DFT results

[rVV10] Sc6YInO12 (space group R-3): theoretical bandgap energy = 4.07 eV
[revTPSS] MoGe (space group Cmcm): density of states N(E) averaged over approximately E_F ± 0.2 eV = 0.541 states/eV per atom, avg. Fermi velocity v_F = 3.412 10⁵ m/s
[GW (G0W0 from r2SCAN)] LaScNb2O8 (space group I-4): theoretical bandgap energy = 5.36 eV
[PET-OMat-S+D3(BJ) (machine-learned potential)] monoclinic Ag2CO3 (remark: without LO-TO splitting): top zone-centre optical mode = 1483 cm⁻¹
[PBEsol] ScZrRuFe (space group F-43m): density of states N(E) averaged over approximately E_F ± 0.2 eV = 0.765 states/eV per atom, avg. Fermi velocity v_F = 3.946 10⁵ m/s, Voigt–Reuss–Hill shear modulus = 73.17 GPa, E_VRH = 191.5 GPa, elastic stiffness constant C11 = 304.0 GPa, elastic stiffness constant C12 = 97.87 GPa
[PBEsol] SnGeO3 (space group R3m): theoretical bandgap energy = 0.00 eV
[vdW-DF3-opt2] RbKAlF5 (space group Pmmm): min. optical phonon freq. at Γ (imag. as negative) = 72.24 cm⁻¹
[LDA] wurtzite InAs (space group P63mc), +1% uniaxial strain along [11-20]: theoretical bandgap energy = 0.00 eV [experiment: InAs (wurtzite, P63mc): band gap = 0.44 eV (nanostructure, 300 K, polarized photocurrent spectroscopy)]
[PBEsol] Cd3PBrI2 (space group Pm), ε_[010] = +0.75%, uniaxial: theoretical E_g (direct) = 1.283 eV
[rVV10] BSe (space group R-3m): theoretical E_g (direct) = 2.843 eV
[PBEsol] Nb2Os (space group P-3m1): elastic stiffness constant C33 = 392.1 GPa, elastic stiffness constant C44 = 130.8 GPa, Poisson's ratio (Voigt–Reuss–Hill average) = 0.306, longitudinal wave velocity of the polycrystalline aggregate = 5.646 km s⁻¹, polycrystalline shear wave velocity = 2.986 km s⁻¹, Θ_D (elastic) = 393.2 K
[PBEsol] ScAgS2 (space group R-3m) (remark: doubtful): electron effective mass = 0.39 m_0